With LDA, we obtain for NiPtF6 (R-3) a largest spin moment on one atom of 1.538 μB. With PBEsol, we obtain for MoP4 (C2/c) a formation energy of -0.42 eV per atom. Calculations on Cd_In in In4SbAs3 (P-43m) (25% Cd) with PBEsol yield a lattice constant a of 6.172 Å, a mean distance from the doped site to its 4 nearest neighbours of 2.665 Å and a change in volume per atom of -1.518 %. Calculations on a neutral Ru-on-Ge antisite in RuGe (Pm-3m) (32-atom cell, Ru-rich) with PET-OMat-S+D3(BJ) (machine-learned potential) yield a formation energy of 1.28 eV. With PET-OMat-S (machine-learned potential), we obtain for Sb_Mo in NbMoCN (R3m) (1 in 7) a substitution energy of 3.99 eV. Calculations on La6Ag2SiGeS14 (P3) with r2SCAN yield a formation energy of -1.83 eV per atom. With PBEsol, we obtain for Cu2ZrP2 (P-3m1) a density of states within about 0.2 eV of the Fermi level of 0.144 states/eV per atom. With PET-OMat-S (machine-learned potential), we obtain for a neutral Al vacancy in fluorite-type PtAl2 (Fm-3m) (24-atom cell, Al-rich) a formation energy of 2.19 eV. Calculations on Au_Mg (site 2 of 2) in Mg4ZnO5 (R-3m) (1 in 16) with vdW-DF-C09 (remark: doubtful: it includes the strain energy of another functional's geometry) yield a substitution energy of 7.72 eV. Calculations on Heusler Co2MnSi (110) (3.9 Å film) with PBEsol yield a surface energy of 2.49 J/m². With PBEsol, we obtain for a neutral As-on-Ge antisite (site 2 of 2) in Ge3As4 (P31c) (28-atom cell) a mean outward shift of the defect site's first shell of neighbours of 0.071 Å and a largest shift of a host atom of 0.360 Å. Calculations on neutral V_Ge (site 5 of 9) in Ge9Sn (R3m) (30-atom cell) with PW91 yield a density of states within about 0.4 eV of the Fermi level of 0.229 states/eV per atom. Calculations on GaP (110) (5.8 Å film) with PW91 yield an electron affinity of 4.92 eV. When it is measured, the electron affinity is 3.74 eV ((110) face, photoemission ionisation energy less the band gap). With revPBE, we obtain for SrCaSn2O6 (Fm-3m) a shear modulus (Hill average) of 84.02 GPa, a Young's modulus (Hill average) of 209.6 GPa, a highest zone-centre vibration of the computed cell of 780.8 cm⁻¹, a Poisson's ratio (Hill average) of 0.247, a longitudinal speed of sound in a polycrystal of 6.727 km/s and a transverse speed of sound in a polycrystal of 3.897 km/s. With PW91, we obtain for a 2D form of HfSeTe (P3m1) (2 layers) a density of states within about 0.2 eV of the Fermi level of 0.214 states/eV per atom. With PBE, we obtain for LaSi2NbO8 (I-4m2) a volume of 12.2 Å³ per atom. Calculations on Co substituting for Cu in LaCu2Si2 (I4/mmm) (1 in 10) with r2SCAN yield a substitution energy of 0.21 eV. Calculations on RbNaClI (110) (P4mm) (6.5 Å film) with PBE yield a surface energy of 0.09 J/m². Calculations on P_C in Re2C (P63/mmc) (1 in 8) with r2SCAN yield a lattice constant a of 2.876 Å, a lattice constant c of 9.921 Å, a mean distance from the doped site to its 6 nearest neighbours of 2.265 Å and a change in volume per atom of 2.893 %. With PBE0@PBE, we obtain for AuBr (P42/ncm) a calculated smallest direct gap of 3.196 eV. With HSE06@PBE, we obtain for InAlSb2 (11-20) (P3m1) (6.7 Å film) an electron affinity of 4.26 eV. Calculations on the (010) surface of Si2GeC (Cm) (8.6 Å film) with optB88-vdW (remark: doubtful: it includes the strain energy of another functional's geometry) yield a surface energy of 0.74 J/m². With PBE+D3(BJ), we obtain for 2H-PbI2 (P-3m1) a lattice constant a of 4.556 Å, a lattice constant c of 6.973 Å, a density of 6.108 g/cm³, a mean distance to the nearest neighbour of 3.238 Å and a mean spacing of the layers of 6.973 Å. When it is measured, a = 4.56 Å (CdI2 type) and the density is 6.16 g/cm³ (2H). Calculations on Cd_In in InGa2PAs2 (P3m1) (1 in 4) with AM05 (remark: doubtful: it includes the strain energy of another functional's geometry) yield a substitution energy of 0.64 eV. Calculations on the (11-20) surface of LuYO3 (P3m1) (5.4 Å film) with PBE yield an electron affinity of 1.71 eV. Calculations on NbAlMo (11-20) (P3m1) (11.3 Å film) with r2SCAN+SOC (remark: doubtful: it includes the strain energy of another functional's geometry) yield a surface energy of 2.31 J/m². With SevenNet-l3i5 (machine-learned potential), we obtain for CdZn3S2O2 (Amm2) a volume of 17.9 Å³ per atom. Calculations on the (110) surface of Heusler LiAg2In (Fm-3m) (4.7 Å film) with r2SCAN (remark: doubtful: it includes the strain energy of another functional's geometry) yield a surface energy of 0.75 J/m². With LAK, we obtain for a 2D form of BiCl3 an ionization potential of 8.23 eV. Calculations on a neutral P-on-Ga antisite (site 2 of 4) in Al2Ga4P3As3 (P1) (36-atom cell, from the pure elements) with PBEsol yield a formation energy of 2.53 eV. With LDA, we obtain for BAlSb2 (11-20) (R3m) (8.1 Å film) an electron affinity of 4.52 eV. With PBE, we obtain for the (110) surface of Ta2O5 (Cmmm) (11.1 Å film) an electron affinity of 4.15 eV. When Ta2O5 (phase not stated) is measured, the electron affinity is 3.3 eV.